* Cu$_5$PtNi$_2$ (I4/mmm): HSE06 V/N 12.0 Å3/atom
* SrTa$_2$O$_6$ (P$\bar{3}$1m): HSE06 V/N 14.5 Å3/atom; vs measured: SrTa2O6 (Pnma): volume = 13.12 Å³/atom (diffraction)
* ZrTiO4 (I41md), at 9 GPa: PET-OMAD-S+D3(BJ) (machine-learned potential) V/N 10.9 Å3/atom
* GeS$_2$ (P2$_1$/c): PBEsol V/N 23.5 Å3/atom; vs measured: GeS2 (I-42d): volume = 22.88 Å³/atom (diffraction)
* TaReTe$_4$ (Pmma): r2SCAN+rVV10 V/N 26.3 Å3/atom
* Lu$_5$TiZn$_6$ (Immm): r2SCAN+D3(BJ)-ATM V/N 19.5 Å3/atom
* C$_{12}$H$_8$N$_2$O$_4$ (P$\bar{1}$), at 2 GPa: r2SCAN+D3(BJ) V/N 8.4 Å3/atom; vs measured: C12H8N2O4 (P-1) at ambient pressure: volume = 9.78 Å³/atom (298 K, diffraction)
* Sc$_2$SnO (P6$_3$/mmc): LDA V/N 15.8 Å3/atom
* Pb$_5$ZnSTe$_5$ (P3m1): PET-OMat-S+D3(BJ) (machine-learned potential) V/N 39.4 Å3/atom
* CaB$_2$S$_4$ (I4/m): PBEsol V/N 17.9 Å3/atom
* θ-Al2Cu (I4/mcm), -2.4% biaxial strain in the (100) plane: EAM (force field) V/N 14.4 Å3/atom; vs measured: unstrained Al2Cu (I4/mcm): volume = 14.96 Å³/atom (diffraction)
* Hf2Cu2GeSiAs2 (P-4m2): HSE06 V/N 16.2 Å3/atom
* MgAgScSe3 (Cm): PBEsol V/N 26.5 Å3/atom
* Zr2AuAl (I4/mmm): LDA V/N 18.2 Å3/atom
* Ba3BiAs4 (Immm): r2SCAN V/N 33.9 Å3/atom
* Fe$_2$Co$_4$Si$_3$Ge (Pmm2), +1% uniaxial strain along [001]: PET-OMat-S (machine-learned potential) V/N 12.2 Å3/atom
* MnAl$_{12}$ (Im$\bar{3}$), +1.5% biaxial strain in the (001) plane: PBEsol V/N 16.1 Å3/atom
* TaPCl (Cm), -1% biaxial strain in the (001) plane: rev-vdW-DF2 V/N 18.8 Å3/atom
* hexagonal WC (P$\bar{6}$m2), -1.2% uniaxial strain along [1-100]: LDA V/N 10.1 Å3/atom; vs measured: unstrained WC (P-6m2): volume = 10.38 Å³/atom (300 K, diffraction)
* Fe$_5$Ge (P$\bar{3}$m1), no spin: mBEEF V/N 10.5 Å3/atom
* Zn$_5$SeTe$_4$ (Cm), +1% uniaxial strain along [001]: CHGNet 0.3.0 (machine-learned potential) V/N 28.5 Å3/atom
* Nb$_3$TaMo$_4$ (P4/mmm): HSE06 V/N 16.4 Å3/atom
* Ni$_2$Cu (P$\bar{3}$m1), -0.75% biaxial strain in the (0001) plane: PET-OMat-S (machine-learned potential) V/N 10.9 Å3/atom
* scheelite HfGeO$_4$, +2.4% biaxial strain in the (110) plane: PET-OMAD-S (machine-learned potential) V/N 10.5 Å3/atom; vs measured: unstrained HfGeO4 (I41/a): volume = 10.34 Å³/atom (diffraction)